Sc2SnTe4 (Pnma, orthorhombic) by HSE06 => calculated least direct gap 1.30 eV, calculated band gap with spin-orbit coupling 0.89 eV
KC3O4N3 (C2/m, monoclinic) by HSE06 => calculated least direct gap 1.91 eV
CaCdO2 (Pnma, orthorhombic) by HSE06 => calculated least direct gap 2.87 eV, calculated band gap with spin-orbit coupling 2.87 eV [lab value: Cd0.5Ca0.5O (alloy, Fm-3m): optical gap = 2.83 eV]
luzonite-type InGa3P4 (P-43m, cubic) by HSE06 => calculated least direct gap 2.05 eV, calculated band gap with spin-orbit coupling 2.01 eV
RbTiNbO5 (Pnma, orthorhombic) by HSE06 => calculated least direct gap 4.61 eV, calculated band gap with spin-orbit coupling 4.42 eV
Dy3CuSnSe7 (P63, hexagonal) by HSE06 (remark: 4f levels left out) => calculated least direct gap 1.94 eV, calculated band gap with spin-orbit coupling 1.87 eV
kesterite Cu2ZnSiTe4 by HSE06 => calculated least direct gap 1.45 eV [lab value: Cu2ZnSiTe4 (tetragonal, I-42m): band gap = 1.47 eV]
MgCd2ZnTe4 (I-4) by HSE06 => calculated least direct gap 2.05 eV, density 5.13 g/cm³, energy above competing phases 6 meV/atom
YSbSe3 (Pnma, orthorhombic) by HSE06 => calculated least direct gap 1.43 eV
CuV5O12 (C2/m, monoclinic) by HSE06 => calculated least direct gap 1.23 eV
BaC4O4 (I4/mcm, tetragonal) by HSE06 => calculated least direct gap 4.25 eV, calculated band gap with spin-orbit coupling 4.14 eV
CsBaVSe4 (P21/m, monoclinic) by HSE06 => calculated least direct gap 2.03 eV